1. In2Ga2AsSb3 (Pmm2): r²SCAN length of lattice vector a 4.394 Å, lattice parameter b 4.416 Å, c lattice constant 12.51 Å, mass density 5.539 g/cm3, average nearest-neighbor distance 2.656 Å, minimum first-shell coordination distance d_min of Ga 2.557 Å
2. MgCaO2 (R-3m): r²SCAN length of lattice vector a 3.187 Å, c lattice constant 15.67 Å, mass density 3.484 g/cm3, average nearest-neighbor distance 2.222 Å, minimum first-shell coordination distance d_min of O 2.185 Å, maximum first-shell bond length around oxygen 2.332 Å
3. Si (Ia-3), pressurized to 1.5 GPa: r²SCAN length of lattice vector a 6.609 Å, mass density 2.585 g/cm3, average nearest-neighbor distance 2.313 Å, minimum first-shell coordination distance d_min of Si 2.313 Å, maximum first-shell bond length around silicon 2.379 Å, dilatation ΔV/V -1.548 % [experiment: Si (BC8, Ia-3): a = 6.64 Å (phase formed at high pressure); Si (Si-III (gamma), cubic, Ia-3): density = 2.559 g/cm³ (metastable, after pressure release)]
4. NaGaSe2 (I-42d): r²SCAN length of lattice vector a 6.635 Å, c lattice constant 9.601 Å, mass density 3.940 g/cm3, average nearest-neighbor distance 2.531 Å, mean Ga–neighbor distance (4 nearest neighbors) 2.409 Å
5. MgCdSn2P2As2 (P1), under uniaxial strain of -1.5% in the [100] direction: HSE06 length of lattice vector a 5.928 Å, lattice parameter b 6.049 Å, c lattice constant 7.242 Å, mass density 4.599 g/cm3, average nearest-neighbor distance 2.551 Å, minimum first-shell coordination distance d_min of Cd 2.573 Å
6. Sc2CuAgSe4 (Cm): r²SCAN length of lattice vector a 14.91 Å, lattice parameter b 3.944 Å, c lattice constant 6.795 Å, mass density 5.378 g/cm3, average nearest-neighbor distance 2.560 Å, lattice angle β of the conventional cell 116.9 °
7. InGaZnO4 (R3m), pressurized to 4 GPa: r²SCAN length of lattice vector a 3.297 Å, c lattice constant 25.61 Å, mass density 6.488 g/cm3, average nearest-neighbor distance 1.971 Å, minimum first-shell coordination distance d_min of Zn 1.957 Å, maximum first-shell bond length around zinc 1.982 Å [experiment: InGaZnO4 (R-3m): density = 6.1 g/cm³ (single crystal, epitaxial film, X-ray reflectivity)]
8. Pd (Fm-3m): GGA-PBEsol length of lattice vector a 3.873 Å, mass density 12.17 g/cm3, average nearest-neighbor distance 2.739 Å [experiment: a = 3.882 Å (fcc, 293 K), density = 12.02 g/cm³ (at STP)]
9. ScInN2 (Pmm2): GGA-PBEsol length of lattice vector a 3.234 Å, lattice parameter b 4.581 Å, c lattice constant 9.614 Å, mass density 6.567 g/cm3, average nearest-neighbor distance 2.248 Å
10. InGa4P2As3 (R3m), (0001) biaxial strain, ε = -1.2%: HSE06 length of lattice vector a 3.969 Å, c lattice constant 49.55 Å, mass density 5.013 g/cm3, average nearest-neighbor distance 2.412 Å, minimum first-shell coordination distance d_min of As 2.441 Å, maximum first-shell bond length around arsenic 2.633 Å
11. RuIrNi2Al4 (Pmm2): r²SCAN length of lattice vector a 2.984 Å, lattice parameter b 4.112 Å, c lattice constant 8.220 Å, mass density 8.540 g/cm3, average nearest-neighbor distance 2.504 Å
12. zinc-blende CdS (F-43m), (111) biaxial strain, ε = +2%: r²SCAN length of lattice vector a 5.927 Å, mass density 4.613 g/cm3, average nearest-neighbor distance 2.557 Å, minimum first-shell coordination distance d_min of S 2.557 Å, maximum first-shell bond length around sulfur 2.571 Å, out-of-plane strain normal to (111) -1.817 % [experiment: unstrained CdS (cubic, F-43m): density = 4.82 g/cm³; unstrained CdS (zincblende, F-43m): a = 5.83 Å (300 K)]
13. orthorhombic Cu2GeSe3 (Imm2): r²SCAN length of lattice vector a 3.987 Å, lattice parameter b 11.72 Å, c lattice constant 5.538 Å, mass density 5.602 g/cm3, average nearest-neighbor distance 2.386 Å, minimum first-shell coordination distance d_min of Ge 2.376 Å [experiment: a = 5.589, c = 5.485 Å (298 K, on the paper's own axes), density = 5.57 g/cm³]
14. IrRhZnGa (F-43m): r²SCAN length of lattice vector a 5.997 Å, mass density 13.25 g/cm3, average nearest-neighbor distance 2.597 Å, minimum first-shell coordination distance d_min of Ga 2.597 Å, maximum first-shell bond length around gallium 2.597 Å
15. V2CuAl (I4/mmm): r²SCAN length of lattice vector a 3.546 Å, c lattice constant 8.291 Å, mass density 6.129 g/cm3, average nearest-neighbor distance 2.508 Å
16. Ga3AlNAs3 (Pmm2): r²SCAN length of lattice vector a 3.814 Å, lattice parameter b 3.818 Å, c lattice constant 10.67 Å, mass density 5.074 g/cm3, average nearest-neighbor distance 2.299 Å
17. AsOF (P-1), pressurized to 2 GPa: r2SCAN+D3(BJ) length of lattice vector a 4.044 Å, lattice parameter b 4.553 Å, c lattice constant 4.933 Å, mass density 4.372 g/cm3, average nearest-neighbor distance 1.781 Å, minimum first-shell coordination distance d_min of F 1.776 Å
18. Pd2AgZn (Fm-3m), at 16 GPa: r²SCAN length of lattice vector a 6.045 Å, mass density 11.61 g/cm3, average nearest-neighbor distance 2.618 Å, minimum first-shell coordination distance d_min of Pd 2.618 Å, maximum first-shell bond length around palladium 2.618 Å, dilatation ΔV/V -8.223 %
19. AlN: r²SCAN length of lattice vector a 3.107 Å, c lattice constant 4.979 Å, mass density 3.271 g/cm3, average nearest-neighbor distance 1.888 Å, minimum first-shell coordination distance d_min of N 1.888 Å, maximum first-shell bond length around nitrogen 1.900 Å [experiment: a = 3.112, c = 4.98 Å, density = 3230 kg/m³ (wurtzite, 300 K)]
20. CrIr3 (Pm-3m), +1% uniaxial strain along [111]: r²SCAN length of lattice vector a 3.815 Å, mass density 18.80 g/cm3, average nearest-neighbor distance 2.687 Å, minimum first-shell coordination distance d_min of Cr 2.687 Å, maximum first-shell bond length around chromium 2.708 Å, average lateral strain -0.157 % [experiment: unstrained CrIr3 (α', ordered Cu3Au type, Pm-3m): a = 3.801 Å]
21. CoNiCuAl3 (P3m1), (11-20) biaxial strain, ε = -1.6%: r²SCAN length of lattice vector a 4.023 Å, c lattice constant 4.938 Å, mass density 6.211 g/cm3, average nearest-neighbor distance 2.422 Å, minimum first-shell coordination distance d_min of Co 2.436 Å, maximum first-shell bond length around cobalt 2.857 Å
22. Y3Zn (P4/mmm): r²SCAN length of lattice vector a 3.578 Å, c lattice constant 8.827 Å, mass density 4.879 g/cm3, average nearest-neighbor distance 3.202 Å
23. KYTe2 (R3m): r²SCAN length of lattice vector a 4.469 Å, c lattice constant 25.02 Å, mass density 4.411 g/cm3, average nearest-neighbor distance 3.210 Å
24. pyrite-type SiN2: r²SCAN length of lattice vector a 4.441 Å, mass density 4.255 g/cm3, average nearest-neighbor distance 1.614 Å [experiment: a = 4.437 Å]